First-principles data

SiC7 (P-43m); GFN1-xTB (tight binding); volume per atom: 7 Å3/atom
EuGeP2 (P3m1); PET-OMat-S (machine-learned potential); volume per atom: 28 Å3/atom
Al4CuCdO8 (F-43m); MACE-MPA-0 (machine-learned potential); volume per atom: 10 Å3/atom
Au3AgO2 (R-3m); AM05 (remark: without LO-TO splitting); top zone-centre optical mode: 570 cm^-1
Hf3NbN4 (Pm-3m); AM05; DOS near E_F (about ±0.2 eV): 0.396 states/eV per atom
MgO (R-3m), +0.5% biaxial strain in the (0001) plane; GGA-PBEsol; a-axis lattice constant: 2.979 Å; lattice parameter c: 59.23 Å; ρ: 3.527 g/cm^3; average nearest-neighbor distance: 2.111 Å; shortest O–neighbor distance in the first coordination shell: 2.104 Å; distance from oxygen to the furthest atom in its first coordination sphere: 2.153 Å [lab value: unstrained MgO (Fm-3m): density 3.58 g/cm³ (Irtran 5)]
wurtzite ZnO; GGA-PBEsol (remark: without LO-TO splitting); top zone-centre optical mode: 530 cm^-1 [lab value: highest zone-centre phonon 551.7 cm⁻¹ (single crystal, 10 K, inelastic neutron scattering)]
MnPtNi6 (P4/mmm); MACE-MPA-0 (machine-learned potential); K_0: 196 GPa
CuPb2TeO6 (I4/m); GGA-PBEsol; volume per atom: 13 Å3/atom
Pb2HfSnO6 (P4/mmm), at 15 GPa; revTPSS; effective mass of electrons: 0.25 m₀
TaLaZn2N4 (I-4m2); GGA-PBEsol; DOS near E_F (about ±0.2 eV): 0.027 states/eV per atom
B3 ZrC; WC; calculated smallest direct gap: 0.483 eV